We ran SCAN on Hf₂Nb₂CN₃ (Pm, no. 6) (+0.75% biaxial strain in the (001) plane) and found that its calculated electronic band gap is 0.0 eV.

We ran revPBE on Mn3Pd (P-6m2) (remark: doubtful) and found that its calculated electronic band gap is 0.0 eV.

We ran HSEsol on LiScS₂ (P3m1, no. 156) (+1.5% biaxial strain in the (0001) plane) and found that its calculated electronic band gap is 1.8 eV.

As measured, SrMnO3 (4H hexagonal perovskite, P63/mmc) has a band gap of 2.5 eV (film, UV-Vis transmission). We ran HSE03 on 4H-SrMnO₃ (P6₃/mmc, no. 194) (remark: not the ground state) and found that its calculated electronic band gap is 2.3 eV.

We ran PBE0 on In₂AlSbAs₂ (P3m1, no. 156) (-0.8% biaxial strain in the (0001) plane) and found that its calculated electronic band gap is 0.0 eV.

When Mg₂Zn₂S₃Se (P1, no. 1) (P1 order with 67% unlike pairs) is calculated with PBE (remark: doubtful: it relaxed to a cell whose proportions differ from the given one's by over 8%), the calculated electronic band gap is 2.2 eV.

In the lab, GaSb (zincblende, F-43m) shows a band gap of 0.75 eV (300 K, direct). When GaSb (P4/mmm, no. 123) is calculated with revPBE+SOC, the calculated electronic band gap is 0.0 eV.

When ScInAl₂O₆ (R3, no. 146) is calculated with WC, the calculated electronic band gap is 3.7 eV.